Calculated properties

In the lab, Li2WO4 (trigonal, R-3) shows a formation enthalpy of -1604 kJ/mol, or -2.375 eV/atom. When Li2O4W(II) is calculated with DFT-r2SCAN, the formation energy per atom is -2.4 eV/atom.
When hexagonal CNb2S in #187 is calculated with DFT-r2SCAN, the formation energy per atom is -0.8 eV/atom.
When trigonal LiRhSSe in #156 is calculated with DFT-r2SCAN, the formation energy per atom is -0.9 eV/atom.
When Ca4Al4Si4H3 in P3m1 is calculated with DFT-r2SCAN, the formation energy per atom is -0.5 eV/atom.
We ran r2SCAN+rVV10 on monoclinic Cl6I2NaSc in #12 and found that its formation energy per atom is -1.5 eV/atom.
We ran DFT-PBEsol on monoclinic Bi3LaO4S2 in #6 and found that its formation energy per atom is -1.6 eV/atom.
We ran r2SCAN+rVV10 on CaY2Te4 in P2/m and found that its formation energy per atom is -1.7 eV/atom.
When rhombohedral F4H3NO2 in #146 is calculated with r2SCAN+D4, the formation energy per atom is -1.2 eV/atom.
In the lab, Ca2Nb2O7 (P21) shows a formation enthalpy of -3346 kJ/mol (298.15 K). We ran DFT-HSE06 on monoclinic Ca2Nb2O7 in #9 and found that its formation energy per atom is -3.0 eV/atom.
We ran DFT-r2SCAN on Li4CaSn4Te7 in P21/m and found that its formation energy per atom is -0.8 eV/atom.
When trigonal B21CdN21 in #143 is calculated with r2SCAN+D4, the formation energy per atom is -1.3 eV/atom.
We ran DFT-r2SCAN on Sc2NS in P63/mmc and found that its formation energy per atom is -2.1 eV/atom.